DFT results

We ran HSE06@PBE on zinc-blende GaSb (F-43m) (-1.6% uniaxial strain along [001]) and found that its theoretical minimum vertical band gap is 0.922 eV. In experiments on unstrained GaSb (zincblende, F-43m), the band gap is 0.73 eV (300 K). When GeSi5N8 (#6) (biaxial ε∥ = -0.5%, (010) plane) is calculated with PBEsol, the theoretical minimum vertical band gap is 4.161 eV. We ran HSE06@PBE on Ge6SSe2Te3 (#5) (+1% (001) biaxial strain, out-of-plane dimension fixed) (remark: doubtful: the step to a band edge, which was taken from another method's bands, may not hold here) and found that its theoretical minimum vertical band gap is 0.641 eV. When SrTiO3 (#160) is calculated with GW (G0W0 from PBE), the theoretical minimum vertical band gap is 3.816 eV. Measurements on SrTiO3 (cubic perovskite) find a smallest direct gap of 3.75 eV (Γ-Γ). We ran PBE+D3 on a 2D slab of In4Ga2Se5S and found that its theoretical minimum vertical band gap is 1.911 eV. When ZrO2 (#29) (-3% (001) biaxial strain, out-of-plane dimension fixed) is calculated with HSE06@PBE, the theoretical minimum vertical band gap is 5.957 eV. When unstrained ZrO2 (monoclinic, P21/c) is measured, the smallest direct gap is 5.3 eV (electron energy loss spectroscopy). When Ba2SrO3 (#164) (under an applied pressure of 2 GPa) is calculated with GW (G0W0 from PBE), the theoretical minimum vertical band gap is 3.725 eV. We ran HSE03 on a 2D slab of Mo3Se5S and found that its theoretical minimum vertical band gap is 1.785 eV. We ran HSE06@PBE on KInF4 (I4/mcm) and found that its theoretical minimum vertical band gap is 5.587 eV. When spinel MgGa2O4 (#227) is calculated with GLLB-SC, the theoretical minimum vertical band gap is 6.389 eV. When 4H-Si is calculated with vdW-DF-cx, the theoretical minimum vertical band gap is 1.260 eV. Experimentally, Si (diamond, Fd-3m) has a smallest direct gap of 3.35 eV (0 K, at zone centre). We ran GW (G0W0 from PBEsol) on rocksalt BaSe (#225) and found that its theoretical minimum vertical band gap is 3.461 eV. Experiment gives it a smallest direct gap of 3.66 eV (NaCl type, single crystal, 2 K, direct gap at X point). When CsCl-type CsBr (#221) is calculated with HSE06, the theoretical minimum vertical band gap is 5.441 eV. Measurements on it find a band gap of 7.3 eV. We ran GLLB-SC on Ge3Si3N8 (Imm2) (+2% biaxial strain in the (001) plane, other dimensions held) and found that its theoretical minimum vertical band gap is 3.611 eV. When MgGeO3 (#12) (-0.75% axial strain in the [100] direction) is calculated with HSE06@PBE, the theoretical minimum vertical band gap is 4.480 eV. In experiments on unstrained MgGeO3 (Pbca), the optical gap is 5.68 eV (polycrystal, 295 K, diffuse reflectance). When KBaHfBiO6 (#216) (under an applied pressure of 12 GPa) is calculated with HSE06, the theoretical minimum vertical band gap is 3.450 eV. When Al4PAs3 (#38) (biaxial ε∥ = -0.8%, (001) plane) is calculated with HSE06, the theoretical minimum vertical band gap is 2.186 eV. When GaAlSb2 (#156) is calculated with HSE06, the theoretical minimum vertical band gap is 0.853 eV. When Sb2Te2S (#160) is calculated with r2SCAN+rVV10, the theoretical minimum vertical band gap is 0.526 eV. When ScGe2SbSe5 (#156) is calculated with LDA, the theoretical minimum vertical band gap is 0.667 eV. We ran HSE06@PBE on HgAg6Cl8 (#225) and found that its theoretical minimum vertical band gap is 2.341 eV. We ran PBEsol on Rb4Ca3CdCl12 (#229) and found that its theoretical minimum vertical band gap is 4.535 eV. We ran GW (G0W0 from PBE) on zincblende SiGe (#216) and found that its theoretical minimum vertical band gap is 2.549 eV. When ZrSn4S10 (#164) (biaxial ε∥ = +0.8%, (0001) plane) is calculated with HSE06@PBE, the theoretical minimum vertical band gap is 2.400 eV. When HfTiSnSiO8 (#119) (under an applied pressure of 8 GPa) is calculated with PW91, the theoretical minimum vertical band gap is 2.983 eV. We ran GLLB-SC on Ga2B3N3As2 (#8) (under an applied pressure of 4 GPa) and found that its theoretical minimum vertical band gap is 1.347 eV. We ran PBEsol on InSc2N3 (I4/mmm) (on the lattice of YSc2N3) and found that its theoretical minimum vertical band gap is 0.577 eV. We ran GW (G0W0 from PBE) on MgCdZn2O4 (P3m1) and found that its theoretical minimum vertical band gap is 1.482 eV. When SnSiO4 (#65) (under an applied pressure of 6 GPa) is calculated with PBE, the theoretical minimum vertical band gap is 2.194 eV. When CdTe (biaxial ε∥ = -2.4%, (001) plane) is calculated with WC, the theoretical minimum vertical band gap is 0.613 eV. Experiment gives unstrained CdTe (sphalerite, F-43m) a band gap of 1.5 eV (at Γ). When LaLuO3 (P3m1) (-2% biaxial strain in the (0001) plane) is calculated with HSE06@PBE, the theoretical minimum vertical band gap is 6.358 eV. In the lab, LaLuO3 (Pnma) shows an optical gap of 5.6 eV (at an unstated temperature, on a single crystal). When wurtzite MgTe (under an applied pressure of 4 GPa) is calculated with HSE06@PBE, the theoretical minimum vertical band gap is 3.752 eV. Experiment gives MgTe (β, wurtzite, P63mc) at ambient pressure a band gap of 3.49 eV (direct).